DFT (PBE) gives Pb3P2As4I4 [P3m1, trigonal] a computed band gap of 0.00 eV.
DFT (PBE) predicts that orthorhombic MgGeN2 [Pna21] has a computed band gap of 2.87 eV. When MgGeN2 (Pna21) is measured, the band gap is 4.28 eV (film, optical transmittance).
hybrid DFT (HSE06) gives GaAl2B2As5 [Imm2, orthorhombic] a computed band gap of 1.14 eV.
PBE+D3 gives ordered SbSBr0.25I0.75 [Pm, monoclinic] (uniaxial strain ∥ [001]: +0.5%) a computed band gap of 1.43 eV.
rev-vdW-DF2 gives PbMnTiO4 [I4mm] a computed band gap of 0.00 eV.
r2SCANh gives ordered PbHf0.5Ti0.5O3 [P4mm, tetragonal] (biaxially strained by +1.5% in the (100) plane, cell otherwise fixed) a computed band gap of 3.48 eV.
DFT (PBE) gives B2NP [P3m1] a computed band gap of 0.44 eV.
SCAN gives GaBAsSb [R3m, rhombohedral] a computed band gap of 0.75 eV.
MS2 gives In2GaP2Bi [P3m1, trigonal] (under biaxial strain of -1% in the (0001) plane) a computed band gap of 0.00 eV.
HSE06@PBE gives octalithium stannate [P63cm, hexagonal] a computed band gap of 4.07 eV.
HSE06@PBE predicts that a two-dimensional (2D) nanosheet of molybdenum(IV) sulfide (under an in-plane biaxial strain of +1.2%) has a computed band gap of 1.95 eV.
WC predicts that rock-salt YSe [Fm-3m] (-2.4% biaxial strain in the (001) plane) has a computed band gap of 0.00 eV. In the lab, unstrained YSe (Fm-3m) shows a band gap of 0 eV (a metal, no gap).
HSE06@PBE gives Be2Zn2STe3 [Cm] a computed band gap of 2.12 eV.
hybrid DFT (HSE06) predicts that ordered Hg0.5Zn0.5Se [P3m1, trigonal] (P3m1 ordering, 25% unlike pairs) has a computed band gap of 0.61 eV.
PBE+D3 gives willemite-II silicon nitride [I-43d, cubic] (under biaxial strain of -1.5% in the (001) plane) a computed band gap of 4.10 eV. Experimentally, unstrained Si3N4 (amorphous) has a band gap of 5.0 eV (298 K).
HSE06@PBE gives InAu7O4 [C2/m] (+1% biaxial strain in the (100) plane) a computed band gap of 1.13 eV.
mBJ gives PbTi2SnO6 [P4/mmm, tetragonal] a computed band gap of 1.67 eV.
WC gives SrSnS3 [R3m] a computed band gap of 0.32 eV.
HSE06@PBE gives Zn2ZrSiO6 [R3, rhombohedral] a computed band gap of 5.42 eV.
HSEsol predicts that Bi2RuTiO6 [R-3] has a computed band gap of 1.20 eV.
DFT (PBEsol) predicts that GeC [Pnnm] (on the lattice of SiC) has a computed band gap of 0.00 eV.
DFT (PBE) gives SrPbZrTiO6 [F-43m] (+1.2% biaxial strain in the (001) plane) a computed band gap of 2.40 eV.
GLLB-SC predicts that HfZrSnS6 [P3m1, trigonal] (under biaxial strain of +2% in the (0001) plane) has a computed band gap of 1.77 eV.
DFT (PBE) predicts that a sheet of Mo3S4Se2 (-0.5% biaxial strain in its plane) has a computed band gap of 1.80 eV.
DFT (r2SCAN) gives β-iron monoboride [Pnma, orthorhombic] (opposite spins on successive (010) layers) a computed band gap of 0.00 eV. In experiments on FeB (Pnma), the band gap is 0 eV (a metal, no gap).
r2SCAN0 gives pyrochlore Lu2Zr2O7 [Fd-3m, cubic] a computed band gap of 4.89 eV.
GW (G₀W₀@PBE) gives ordered AlSe0.75S0.25 [P3m1, trigonal] (under biaxial strain of -3% in the (0001) plane) a computed band gap of 2.28 eV.
AM05 gives ordered Ta0.5Nb0.5RuCo [Imm2, orthorhombic] (uniaxial strain ∥ [010]: -1.5%) a computed band gap of 0.00 eV.
hybrid DFT (HSE06) gives ordered CdSe0.75Te0.25 [P4/mmm, tetragonal] a computed band gap of 0.00 eV.
DFT (PBE) predicts that Sr2HfNbO6 [P4/mmm] (+2.25% uniaxial strain along [001]) has a computed band gap of 0.00 eV.
DFT (PBE) gives ordered Ge0.5Si0.5O2 [Cmmm, orthorhombic] (uniaxial strain ∥ [010]: +3%) a computed band gap of 2.45 eV.
HSE06@PBE gives ordered GaP0.25As0.75 [Amm2, orthorhombic] (uniaxial strain ∥ [100]: +2.4%) a computed band gap of 0.98 eV. Measurements on GaP0.25As0.75 (alloy, F-43m) find a band gap of 1.72 eV (film, photoluminescence).